Calculated properties

- antiperovskite Sc₃InN, -1% uniaxial deformation along [111]: WC electronic DOS in a window of about ±0.2 eV centered on the Fermi energy 0.474 states/eV per atom
- indium sesquioxide in C2/m: WC (remark: doubtful: it includes the strain energy of another functional's geometry) ΔHf -1.66 eV/atom [measured: In2O3 (Ia-3): formation enthalpy = -925.8 kJ/mol (298 K, Kubaschewski thermochemical tables)]
- PbZn₃TeS₃ in Pm: MACE-MPA-0 (machine-learned potential) ΔHf -0.54 eV/atom
- SrO₃ in Aea2, P = 10 GPa: DD-PBE0 calculated lowest direct bandgap 6.433 eV
- Ge₂BiSbTe₅ in Cm: PET-MAD-S 1.6 (machine-learned potential) (remark: without LO-TO splitting) top zone-centre optical mode 172 cm⁻¹
- magnesium metagermanate ilmenite: BLYP cell volume per atom 10.6 Å³ per atom [measured: volume = 9.67 Å³/atom (diffraction)]
- SrCu₃ in R3̄m: GAM cell volume per atom 21.6 Å³ per atom
- VZn₃ in Fmmm: AM05 total magnetic moment per atom 0.54 μB per atom